Simulation summary

AlCo3 (P-6m2), fixed FeCo3 cell by DFT-PBE => ħω_p,c 4.531 eV, orientation-averaged ρλ product 9.682 10⁻¹⁶ Ω m², in-plane ρ_0 × λ (⊥ c) 8.010 10⁻¹⁶ Ω m², ρ_0λ along c 16.62 10⁻¹⁶ Ω m²
Sr4As2O (I4/mmm) by DFT (LDA) => volume 26.0 Å³/atom
ordered ZnS0.75Se0.25 (P3m1), +0.5% (0001) biaxial strain by AM05 => volume 20.7 Å³/atom
ZrNbO4 (P21/m), at 6 GPa by DFT (r2SCAN) => unit-cell edge length a 6.137 Å, unit-cell parameter b 3.540 Å, unit cell dimension c 6.268 Å, density 6.451 g cm⁻³, average nearest-neighbor distance 2.040 Å, mean Nb-site bond distance (CN = 8) 2.169 Å
Ti2C (Fd-3m) by DFT-PBE => electronic density of states near the Fermi level (within about 0.4 eV) 0.525 states/eV per atom
LiNbO2 (P63/mmc), at 3 GPa by DFT (LDA) => electron effective mass m* 1.59 m0
BaFe2S3 (Cmcm), [100] axis strained uniaxially by -1.5% by DFT-PBE (remark: doubtful) => maximum first-shell bond length around iron 2.175 Å, average lateral strain 0.435 %
cubic CaVO3, at p = 9 GPa by DFT (r2SCAN) (remark: doubtful) => net magnetic moment μ 0.13 μB/atom
PdIrGe (P6_3/mmc) by DFT-PBEsol => unit-cell edge length a 4.228 Å, unit cell dimension c 5.543 Å, density 14.37 g cm⁻³, average nearest-neighbor distance 2.551 Å
NiSO4 (Cmcm) by PBE+U => formation energy per atom -1.72 eV/atom; vs measured: formation enthalpy = -873 kJ/mol (powder, 298.15 K, calorimetry)
AgBiO2 (R-3m) by DFT (r2SCAN) (remark: doubtful: it includes the strain energy of another functional's geometry) => formation energy per atom -0.81 eV/atom
TiCrN2 (R-3m), at p = 6 GPa by MACE-MPA-0 (machine-learned potential) => volume 8.7 Å³/atom